DFT results

Formula & Space group & Case & Theory & Remark & Result & experimental value \\
\hline
NbSi$_2$O$_6$ & No. 162 & - & PBEsol & - & density of states within about 0.2 eV of the Fermi energy 0.574 states/eV per atom & - \\
Cd3WN4 & I-42m & - & MACE-MPA-0 (machine-learned potential) & - & elastic tensor component C$_{44}$ 44.07 GPa; VRH Poisson's ratio 0.369; longitudinal wave speed c$_L$ in a polycrystal 4.520 km s⁻¹; transverse sound velocity v$_t$ of the polycrystalline aggregate 2.059 km s⁻¹; Debye temperature Θ$_D$ from the average sound velocity 275.4 K & - \\
Co$_6$TiTa & No. 25 & - & MACE-MPA-0 (machine-learned potential) & - & lowest zone-center optical phonon frequency (negative if imaginary) 79.54 cm⁻¹ & - \\
Zn$_8$Mg & No. 139 & - & PET-OMAD-S (machine-learned potential) & without LO-TO splitting & ω$_{max}$(Γ) 256 cm⁻¹ & - \\
In$_3$B$_2$P$_5$ & No. 123 & - & HSE06 & - & density of states within about 0.2 eV of the Fermi energy 0.281 states/eV per atom & - \\
Cs3RbSe2 & P-4m2 & - & HSE06 & - & ρ 3.642 g/cm³; average distance from each atom to its closest neighbor 3.613 Å; a 5.916 Å; unit-cell parameter c 8.365 Å; mean distance d$_{avg}$ of the 8 nearest atoms from the Se site 3.623 Å & - \\
CoAl$_2$Nb & No. 139 & magnetic ordering: ferromagnetic & rMS-RPBEl & - & net magnetization 0.3 Bohr magnetons per atom & - \\
Pt$_3$O$_8$ & No. 148 & biaxially strained by +2% in the (0001) plane, cell otherwise fixed & r2SCAN & - & average distance from each atom to its closest neighbor 1.957 Å; shortest O nearest-neighbour distance 1.931 Å; largest O–ligand distance in the first coordination shell 2.075 Å & - \\
Sc4PtNi2Sn & R-3m & - & r²SCAN+rVV10 & - & calculated bandgap 0.0 eV & - \\
WCrOs & Imma & - & PET-OMat-S (machine-learned potential) & - & Hill shear modulus 94.89 GPa; polycrystalline Young's modulus (Hill) 256.9 GPa; VRH Poisson's ratio 0.353; longitudinal wave speed c$_L$ in a polycrystal 5.042 km s⁻¹; transverse sound velocity v$_t$ of the polycrystalline aggregate 2.400 km s⁻¹; Debye temperature Θ$_D$ from the average sound velocity 331.0 K & - \\
palmierite-type Ba3Nb2O8 & R-3m & +1% biaxial strain in the (0001) plane & PET-OMat-S+D3(BJ) (machine-learned potential) & - & V/N 18 A^3/atom & unstrained Ba3Nb2O8 (R-3m): volume = 17.29 Å³/atom (diffraction) \\
LaAlSe2 & Cm & at 1.5 GPa & HSE06 & doubtful & calculated direct gap E$_g$,dir 1.041 eV & - \\
Ta3Nb3In2 & I4mm & - & PBEsol & - & elastic tensor component C$_{33}$ 204.5 GPa; elastic tensor component C$_{44}$ 86.28 GPa; VRH Poisson's ratio 0.308; longitudinal wave speed c$_L$ in a polycrystal 4.661 km s⁻¹; transverse sound velocity v$_t$ of the polycrystalline aggregate 2.453 km s⁻¹; Debye temperature Θ$_D$ from the average sound velocity 309.6 K & - \\
RhAuCs$_2$F$_6$ & No. 225 & - & LDA+U & - & calculated bandgap 0.5 eV & - \\
Pb$_4$Sn$_5$Si$_3$ & No. 156 & under 2 GPa & r2SCAN & - & a 4.443 Å; unit-cell parameter c 22.25 Å; ρ 6.578 g/cm³; average distance from each atom to its closest neighbor 2.683 Å; shortest Pb nearest-neighbour distance 2.678 Å; largest Pb–ligand distance in the first coordination shell 2.952 Å & - \\
AuFe$_2$Nb$_3$ & No. 123 & - & HSE06 & doubtful & V/N 16 A^3/atom & - \\
Na2BrI & - & sheet & HSEsol & doubtful & E$_{vac}$ − E$_{CBM}$ 1.9 eV & - \\
CaFe2Si2 & I4/mmm & -2% uniaxial strain along [001] & PET-OMat-S (machine-learned potential) & - & V/N 15 A^3/atom & - \\
rock-salt titanium(IV) carbide & No. 225 & - & rSCAN & - & density of states within about 0.2 eV of the Fermi energy 0.128 states/eV per atom & - \\
Pb$_2$LaNaO$_6$ & No. 123 & - & SCAN & doubtful: it includes the strain energy of another functional's geometry & formation enthalpy -1.7 eV per atom & - \\
PuNTe & No. 129 & biaxially strained by +3% in the (001) plane, cell otherwise fixed & PBEsol & - & average distance from each atom to its closest neighbor 2.585 Å; shortest N nearest-neighbour distance 2.252 Å; largest N–ligand distance in the first coordination shell 2.252 Å & - \\
Sc$_2$Sr$_2$O$_5$ & No. 123 & uniaxially strained by -3% along [100] & mBJ & - & electron effective mass 0.86 mₑ & - \\
Bi$_2$Li$_4$Ba & No. 166 & - & HSE06 & - & calculated direct gap E$_g$,dir 1.201 eV; hole conductivity effective mass (directional harmonic mean) 0.231 mₑ & - \\
Co$_2$ReSi & No. 225 & lattice parameters set to MnCo$_2$Si values & PBEsol+SOC & - & net magnetization 0.2 Bohr magnetons per atom & - \\